According to PBE0, Pb5(PO4)3Cl [P63/m] has a cell parameter a of 10.109 Å and a c-axis lattice parameter of 7.332 Å. When it is measured, a = 9.998 Å (apatite). At the B3LYP level, cubic LuH2 shows a cell parameter a of 5.057 Å. As measured, it has a = 5.033 Å (cubic fluorite-type, powder). At the r2SCAN level, α-GeTe shows a cell parameter a of 4.187 Å and a c-axis lattice parameter of 11.058 Å. Experimentally, it has a = 4.16, c = 10.677 Å (powder XRD). At the BLYP level, GdMnO3 [Pnma] shows a speed of sound for longitudinal waves of 5.01 km/s, a v_T of 2.82 km/s and a θ_D of 396 K. In experiments on it, the Debye temperature is 474 K (calorimetric, approximate, from low-temperature specific heat). According to AM05, rock-salt LaSb [Fm-3m] has a cell parameter a of 6.460 Å. When it is measured, a = 6.49 Å (rock salt). At the vdW-DF2 level, EuCdGeSe4 [Ama2] shows a volume of 30.4 Å3/atom. At the revPBE level, TiRh3 [Pm-3m] shows a speed of sound for longitudinal waves of 6.13 km/s, a v_T of 3.48 km/s and a θ_D of 469 K. When TiRh3 (Pm-3m) is measured, the Debye temperature is 526 K (calorimetric). At the r2SCAN-L level, zinc-blende AlAs [F-43m] shows a cell parameter a of 5.680 Å. Experimentally, it has a = 5.661 Å (cubic, 300 K). According to B3LYP, B20 ReSi has a heat of formation of -0.14 eV/atom. Measurements on it find a formation enthalpy of -52.9 kJ/mol (298 K). At the r2SCAN0 level, rock-salt KCl shows a θ_D of 242 K. Experimentally, it has a Debye temperature of 235 K (cubic). According to BEEF-vdW, forsterite (Mg2SiO4) [Pnma] has a cell parameter a of 10.359 Å, a b-axis length of 6.064 Å and a c-axis lattice parameter of 4.811 Å. Experiment gives it a = 10.213, b = 5.985, c = 4.752 Å (295 K, diffraction, on the paper's own axes). According to HSE06, cubic BaTiO3 [Pm-3m] has a heat of formation of -3.22 eV/atom. As measured, BaTiO3 (P4mm) has a formation enthalpy of -1659.8 kJ/mol (298 K). According to r2SCAN0, zircon-type YAsO4 [I41/amd] (at the r2SCAN geometry) has a calculated direct gap E_g^dir of 7.29 eV. At the PBE+D3 level, Sr3Cu2Sc2O5S2 [I4/mmm] shows a heat of formation of -2.49 eV/atom. According to OFR2, fluorite-type SrF2 has a B_0 of 76 GPa. Experimentally, it has a bulk modulus of 70 GPa (cubic, 293 K, polycrystal average from single-crystal data). According to optB88-vdW, tongbaite (Cr3C2) has a heat of formation of -0.14 eV/atom. As measured, it has a formation enthalpy of -85.4 kJ/mol (298 K). At the PBEsol level, InI [Cmcm] shows an electronic dielectric constant of 11.2. In experiments on it, the electronic permittivity is 7.7. According to optB88-vdW, cubic BaSnO3 has a heat of formation of -2.46 eV/atom. At the BLYP level, filled skutterudite PrRu4P12 shows a volume of 16.6 Å3/atom. At the r2SCAN level, chalcopyrite MgSiP2 shows a heat of formation of -0.53 eV/atom. At the HISS level, chalcopyrite CuAlS2 (at the r2SCAN geometry) shows a calculated direct gap E_g^dir of 3.63 eV. As measured, CuAlS2 (I-42d) has a band gap of 3.5 eV (chalcopyrite, direct). According to r2SCAN+D4, FeOCl [Pmmn] has a volume of 16.3 Å3/atom. As measured, it has a volume of 16.47 Å³/atom (diffraction). At the r2SCAN+D4 level, rock-salt PbSe shows a calculated direct gap E_g^dir of 0.62 eV. In the lab, it shows a smallest direct gap of 0.29 eV (rocksalt, 300 K). At the PBE level, half-Heusler LaPdBi shows a heat of formation of -0.99 eV/atom.